Task: estimate the BLYP result for CeCu2Si2 (space group I4/mmm, #139).
Answer: a 4.172 angstrom and unit-cell parameter c 10.035 angstrom
Experiment gives CeCu2Si2 (I4/mmm) a = 4.1, c = 9.924 Å (ThCr2Si2 type, powder, 300 K, X-ray diffraction).

Task: estimate the PBE+D3 result for kagome Fe3Sn2.
Answer: a 5.271 angstrom and unit-cell parameter c 19.494 angstrom
Measurements on Fe3Sn2 (R-3m) find a = 5.344, c = 19.845 Å (rhombohedral).

Task: estimate the BLYP result for RbAg2SbS4 (space group P3221, #154) (remark: it relaxed far from the starting structure).
Answer: a 6.885 angstrom and unit-cell parameter c 18.699 angstrom
As measured, it has a = 6.63, c = 16.7 Å (diffraction).

Task: estimate the r2SCAN+D3 result for Ni3Ti-type ZrPd3.
Answer: a 5.611 angstrom and unit-cell parameter c 9.229 angstrom
When it is measured, a = 5.612, c = 9.235 Å.

Q: What does r²SCAN give for ZnCr2O4 (space group Fd-3m, #227)?
A: The a is 8.323 angstrom.
When ZnCr2O4 (Fd-3m) is measured, a = 8.321 Å (spinel).

Q: What does revPBE give for orthorhombic GeS2 (remark: it relaxed far from the starting structure)?
A: The a is 11.033 angstrom, the lattice parameter b is 23.381 angstrom and the unit-cell parameter c is 8.820 angstrom.
Experiment gives it a = 11.66, b = 22.34, c = 6.86 Å (diffraction, on the paper's own axes).

Q: What does PBE give for delafossite CoPdO2 (space group R-3m)?
A: The a is 2.862 angstrom and the unit-cell parameter c is 17.837 angstrom.
In experiments on it, a = 2.831, c = 17.746 Å (delafossite 3R, hexagonal setting, powder X-ray diffraction).

Task: estimate the HSE06+D3 result for chalcopyrite AgAlSe2 (space group I-42d).
Answer: a 5.928 angstrom and unit-cell parameter c 10.773 angstrom
When it is measured, a = 5.968, c = 10.77 Å (chalcopyrite, 298 K).

Task: estimate the r2SCAN+D3 result for terbium iron garnet (Tb3Fe5O12).
Answer: a 12.345 angstrom
Measurements on it find a = 12.436 Å (garnet, 298 K).

Task: estimate the SCAN result for V6O13 (space group C2/m, #12).
Answer: a 11.846 angstrom, lattice parameter b 3.653 angstrom, unit-cell parameter c 10.112 angstrom and β 100.76 deg
In the lab, it shows a = 11.922, b = 3.68, c = 10.138 Å (on the paper's own axes).

Task: estimate the B3LYP result for bixbyite-type Tm2S3.
Answer: a 12.649 angstrom
When Tm2S3 (Ia-3) is measured, a = 12.489 Å (diffraction).

Task: estimate the vdW-DF-cx result for MnSn2 (space group I4/mcm, #140).
Answer: a 6.529 angstrom and unit-cell parameter c 5.336 angstrom
As measured, MnSn2 (I4/mcm) has a = 6.66, c = 5.44 Å (CuAl2 type, X-ray diffraction).

Task: estimate the r²SCAN result for AlB2-type NbB2.
Answer: a 3.103 angstrom and unit-cell parameter c 3.322 angstrom
Experimentally, it has a = 3.09, c = 3.31 Å (C32).

Q: What does AM05 give for Bi2ZnB2O7 (space group Pba2, #32)?
A: The a is 10.829 angstrom, the lattice parameter b is 11.003 angstrom and the unit-cell parameter c is 4.907 angstrom.
Experimentally, it has a = 10.823, b = 11.016, c = 4.884 Å (293 K, diffraction, on the paper's own axes).

Q: What does PBEsol give for Hf3Ge2 (space group P4/mbm, #127)?
A: The a is 7.086 angstrom and the unit-cell parameter c is 3.648 angstrom.
As measured, Hf3Ge2 (P4/mbm) has a = 7.06, c = 3.72 Å (U3Si2 type).

Q: What does HSE06 give for BeI2 (space group I41/acd, #142) (remark: it relaxed far from the starting structure)?
A: The a is 13.096 angstrom and the unit-cell parameter c is 21.102 angstrom.
In the lab, it shows a = 12.19, c = 21.325 Å (diffraction).

Task: estimate the rev-vdW-DF2 result for Ni2HfGa (space group Fm-3m).
Answer: a 6.045 angstrom
Experimentally, Ni2HfGa (Fm-3m) has a = 6.045 Å (diffraction).

Task: estimate the LAK result for YCrO4 (space group I41/amd, #141).
Answer: a 7.164 angstrom and unit-cell parameter c 6.297 angstrom
In the lab, it shows a = 7.112, c = 6.251 Å (diffraction).

Q: What does rVV10 give for TiOBr (space group Pmmn)?
A: The a is 3.401 angstrom, the lattice parameter b is 4.050 angstrom and the unit-cell parameter c is 7.979 angstrom.
Measurements on it find a = 3.487, b = 3.787, c = 8.529 Å (diffraction, on the paper's own axes).

Task: estimate the PBE0 result for Lu2O3 (space group Ia-3, #206).
Answer: a 10.393 angstrom
In the lab, it shows a = 10.391 Å.

Task: estimate the optB88-vdW result for K2PdSe10 (space group Pbam, #55).
Answer: a 8.328 angstrom, lattice parameter b 16.475 angstrom and unit-cell parameter c 11.089 angstrom

Q: What does rev-vdW-DF2 give for Li2In2SiSe6 (space group Cc, #9)?
A: The a is 12.722 angstrom, the lattice parameter b is 7.367 angstrom, the unit-cell parameter c is 12.678 angstrom and the β is 110.09 deg.
In the lab, it shows a = 12.621, b = 7.379, c = 12.58 Å (single crystal, 296 K, single-crystal diffraction, on the paper's own axes).

Task: estimate the revTPSS result for Heusler Co2FeGe (space group Fm-3m).
Answer: a 5.660 angstrom
Experimentally, it has a = 5.743 Å.

Q: What does vdW-DF2 give for CeCoIn5 (space group P4/mmm)?
A: The a is 4.809 angstrom and the unit-cell parameter c is 7.833 angstrom.
Experimentally, CeCoIn5 (P4/mmm) has a = 4.62, c = 7.56 Å (powder X-ray diffraction).